DFT results

alpha-Si3Ta5 [No. 140]
functional: optB86b-vdW
average volume per atom: 15.8 A^3/atom
measured: volume = 15.76 Å³/atom (diffraction)

Pr2Te4O11 [C2/c]
functional: PBEsol
average volume per atom: 15.2 A^3/atom
measured: volume = 14.89 Å³/atom (diffraction)

rutile-type O2Ru
functional: HSE06+D3
average volume per atom: 10.3 A^3/atom
measured: volume = 10.46 Å³/atom (diffraction)

1T-S2Sn
functional: r2SCAN
average volume per atom: 24.5 A^3/atom

CdI2-type FeI2
functional: PBE
average volume per atom: 35.4 A^3/atom

K4Si23 [Pm-3n]
functional: BEEF-vdW
average volume per atom: 20.5 A^3/atom
measured: volume = 20.24 Å³/atom (diffraction)

hexagonal potassium rhenium hydride (K2ReH9) [No. 189]
functional: rev-vdW-DF2
average volume per atom: 11.7 A^3/atom
measured: volume = 12.30 Å³/atom (diffraction)

inverse spinel In2MgS4 [No. 74]
functional: AM05
average volume per atom: 22.1 A^3/atom
measured: In2MgS4 (Fd-3m): volume = 21.80 Å³/atom (diffraction)

monoclinic As2K3S8Sm [No. 15]
functional: revPBE+D3
average volume per atom: 26.4 A^3/atom
measured: volume = 27.49 Å³/atom (220 K, diffraction)

HoPO4 [I41/amd]
functional: PBE+D3
average volume per atom: 11.9 A^3/atom
measured: volume = 11.86 Å³/atom (diffraction)

L10 HgPt
functional: revPBE
average volume per atom: 18.4 A^3/atom
measured: volume = 16.88 Å³/atom (diffraction)

Tl2Hg3Te4 [C2/c]
functional: AM05
average volume per atom: 32.3 A^3/atom
measured: volume = 31.42 Å³/atom (293 K, diffraction)

monoclinic ClI [No. 14]
functional: HSEsol
average volume per atom: 36.6 A^3/atom
measured: volume = 35.72 Å³/atom (diffraction)

hexagonal dysprosium copper germanide (DyCuGe) [No. 186]
functional: rVV10
average volume per atom: 19.3 A^3/atom

LuNiC2 [Amm2]
functional: BLYP
average volume per atom: 12.2 A^3/atom

Dy2O3 [Ia-3]
functional: r2SCAN0
average volume per atom: 14.7 A^3/atom
measured: volume = 15.01 Å³/atom (diffraction)

t-Te
functional: revPBE+D3
average volume per atom: 30.9 A^3/atom
measured: volume = 33.94 Å³/atom (diffraction)

D022 Pt3V [No. 139]
functional: PBE0
average volume per atom: 14.9 A^3/atom
measured: volume = 14.58 Å³/atom (diffraction)

hexagonal Ba3NiO9Sb2 [No. 186]
functional: r2SCAN+rVV10
average volume per atom: 13.8 A^3/atom
measured: volume = 14.15 Å³/atom (diffraction)

sodium chloride (NaCl)
functional: optB88-vdW
average volume per atom: 22.1 A^3/atom
measured: volume = 22.43 Å³/atom (298 K, diffraction)

Ni3Sn-type Al3La [No. 194]
functional: optB86b-vdW
average volume per atom: 22.1 A^3/atom

C40 NbSi2 [P6222]
functional: r2SCAN0
average volume per atom: 14.3 A^3/atom
measured: volume = 14.60 Å³/atom (diffraction)

wurtz-kesterite Li2Se4SnZn
functional: optB86b-vdW
average volume per atom: 24.9 A^3/atom
measured: volume = 24.45 Å³/atom (296 K, diffraction)

Tl2TeI6 [P21/c]
functional: revTPSS
average volume per atom: 41.7 A^3/atom
measured: volume = 40.12 Å³/atom (diffraction)

monoclinic B2H4O4 [No. 14]
functional: r2SCAN+rVV10
average volume per atom: 8.4 A^3/atom
measured: volume = 8.98 Å³/atom (273 K, diffraction)

rhombohedral AgBiP2Se6 [No. 148]
functional: r2SCAN
average volume per atom: 27.2 A^3/atom
measured: volume = 25.30 Å³/atom (293 K, diffraction)

rock-salt RbF [Fm-3m]
functional: vdW-DF2
average volume per atom: 23.5 A^3/atom
measured: volume = 22.43 Å³/atom (diffraction)

Sc5Ga3 [P63/mcm]
functional: BLYP
average volume per atom: 22.1 A^3/atom

cubic Yb-In compound YbIn3 [No. 221]
functional: optB88-vdW
average volume per atom: 25.1 A^3/atom
measured: volume = 24.51 Å³/atom (diffraction)

tetragonal lanthanum gold antimonide (LaAuSb2) [No. 129]
functional: BLYP
average volume per atom: 28.7 A^3/atom
measured: volume = 25.66 Å³/atom (diffraction)

D0a NbNi3
functional: vdW-DF-cx
average volume per atom: 12.0 A^3/atom
measured: volume = 12.32 Å³/atom (diffraction)

cubic Ni-V-Ga compound Ni2VGa [No. 225]
functional: B3LYP
average volume per atom: 12.3 A^3/atom
measured: volume = 12.23 Å³/atom (diffraction)